DFT results

When TaNbN2 (Pmm2, No. 25) is calculated with DFT-PBEsol (remark: doubtful: it includes the strain energy of another functional's geometry), the heat of formation is -1.36 eV atom⁻¹. We ran DFT-PBEsol on TaHf2NbGe4 (Pmmm, No. 47) and found that its near-Fermi-level density of states (DOS, window half-width ≈ 0.2 eV) is 0.469 states/eV per atom. When Pb3C5 (P3m1, No. 156) is calculated with DFT-PBEsol, the heat of formation is 1.44 eV atom⁻¹. Experimentally, InBi (P4/nmm) has a = 5.015 Å (tetragonal PbO (B10) type, X-ray diffraction). When indium bismuthide (P4/nmm, No. 129) is calculated with DFT-PBE, the lattice parameter along the a axis is 4.961 angstrom, the lattice parameter c is 5.087 angstrom, the mass per unit volume is 8.589 g/cm^3, the mean nearest-neighbour distance is 3.158 angstrom, the minimum first-shell distance around Bi is 3.158 angstrom and the d_max from Bi to its first coordination shell is 3.158 angstrom. When NaSb (P21/c) is measured, the volume is 29.80 Å³/atom (diffraction). When NaSb (P63/mmc, No. 194) (starting from the NiAs-type structure) is calculated with optB88-vdW, the volume is 29.4 Å³/atom. Measurements on In2Se3 (3-layer polytype, R3m) find a highest zone-centre phonon of 250 cm⁻¹ (295 K, micro-Raman). We ran DFT (LDA) on β-In2Se3 (R-3m) (remark: without LO-TO splitting) and found that its highest-frequency Γ mode without LO–TO splitting is 197 1/cm. When Ti2HgN2 (P4mm, No. 99) is calculated with DFT (LDA), the volume is 15.4 Å³/atom. We ran DFT-PBE on PdCoSi2 (P21/m, No. 11) and found that its minimum first-shell distance around Si is 2.270 angstrom and its d_max from Si to its first coordination shell is 2.584 angstrom. When cubic lanthanum trihydride (ε_[110] = +0.5%, uniaxial) is calculated with DFT-PBE (remark: doubtful), the near-Fermi-level density of states (DOS, window half-width ≈ 0.2 eV) is 0.023 states/eV per atom. When Sc2InAlN4 (P2/m, No. 10) (ε_[001] = +0.75%, uniaxial) is calculated with DFT-PBE, the lattice parameter along the a axis is 5.411 angstrom, the unit-cell edge length b is 3.181 angstrom, the lattice parameter c is 5.560 angstrom, the mass per unit volume is 5.310 g/cm^3, the mean nearest-neighbour distance is 2.205 angstrom and the minimum first-shell distance around Sc is 2.203 angstrom. We ran DFT-PBE on Cu2AlSb (Pmn21) (+3% uniaxial strain along [001]) and found that its near-Fermi-level density of states (DOS, window half-width ≈ 0.2 eV) is 0.335 states/eV per atom, its strain energy is 4.349 meV per atom and its tension-positive uniaxial stress is 2.624 GPa. When HfTiSiGe (Pm, No. 6) is calculated with r2SCAN+rVV10, the near-Fermi-level density of states (DOS, window half-width ≈ 0.2 eV) is 0.224 states/eV per atom. When MoSiC2 (P3m1, No. 156) (+3% uniaxial deformation along [0001], cell otherwise fixed) is calculated with PET-OMat-S (machine-learned potential) (remark: without LO-TO splitting), the highest-frequency Γ mode without LO–TO splitting is 781 1/cm. When Pt4Pd3NiSi8 (Pm, No. 6) ((001) plane strained biaxially by +2%) is calculated with DFT-r2SCAN (remark: doubtful), the strain energy is 10.61 meV per atom. When Au3SnSb (P2/m) is calculated with PET-OMat-S (machine-learned potential) (remark: without LO-TO splitting), the highest-frequency Γ mode without LO–TO splitting is 140 1/cm. In experiments on unstrained KNbO3 (Amm2), the electronic permittivity is 4.69, the refractive index is 2.21 (single crystal) and the size of the birefringence is 0.1478 (single crystal). When tetragonal perovskite potassium niobate ((001) plane strained biaxially by +1.5%) is calculated with DFT-PBE, the mean clamped-ion dielectric constant is 6.189, the orientationally averaged refractive index in the long-wavelength limit is 2.488 and the optical anisotropy Δn (ne − no) is -0.075. We ran DFT-PBEsol on NaLaSi4 (Pmmm, No. 47) and found that its mass per unit volume is 3.652 g/cm^3, its mean nearest-neighbour distance is 2.608 angstrom, its lattice parameter along the a axis is 4.123 angstrom, its unit-cell edge length b is 4.392 angstrom, its lattice parameter c is 6.885 angstrom and its average nearest-neighbor distance at the 16-coordinate Na site is 3.410 angstrom. As measured, Cr3Te4 (C2/m) has a saturation moment per atom of 0.986 μB (monoclinic). We ran LAK on monoclinic Cr3Te4 and found that its magnetic moment per atom is 1.43 μB per atom. When HfTi3AlN3 (P-3m1, No. 164) (ε_[0001] = -0.5%, uniaxial) is calculated with DFT (LDA), the lattice parameter along the a axis is 2.999 angstrom, the lattice parameter c is 23.37 angstrom, the mass per unit volume is 7.137 g/cm^3, the mean nearest-neighbour distance is 2.178 angstrom, the minimum first-shell distance around N is 2.050 angstrom and the d_max from N to its first coordination shell is 2.169 angstrom. We ran DFT-PBE on AuCuSn8 (C222, No. 21) (ε_[010] = +0.8%, uniaxial) and found that its strain energy is 0.212 meV per atom and its tension-positive uniaxial stress is 0.206 GPa. Measurements on unstrained NbS2Cl2 (C2/m) find a volume of 21.75 Å³/atom (diffraction). We ran MACE-MPA-0+D3(BJ) (machine-learned potential) on NbS2Cl2 (C2/m, No. 12) (ε_[100] = -1.6%, uniaxial) and found that its volume is 21.5 Å³/atom. We ran DFT-PBEsol on Ge5SiN8 (I-4, No. 82) (shear strain of +6.75% between the [100] and [001] directions) and found that its computed band-gap energy is 1.62 eV. When CsMnSnF7 (Cmcm, No. 63) is calculated with DFT-r2SCAN, the highest spin magnetic moment among all atomic sites is 4.640 μB. When GaAlBP3 (C2221, No. 20) is calculated with HSE06@PBE, the computed smallest direct gap is 2.109 eV.